How well do first-principles methods describe GdFe5 (P6/mmm)?

### Lattice constant c
| source | value | notes |
|---|---|---|
| PBEsol | 3.884 Å | calculated |
| expt. | 4.11 Å | diffraction |

### Lattice constant a
| source | value | notes |
|---|---|---|
| PBEsol | 4.912 Å | calculated |
| expt. | 4.92 Å | hexagonal |

### Volume
| source | value | notes |
|---|---|---|
| PBEsol | 13.54 Å³/atom | calculated |
| SevenNet-l3i5 (machine-learned potential) | 14.55 Å³/atom | calculated |
| expt. | 14.36 Å³/atom | diffraction |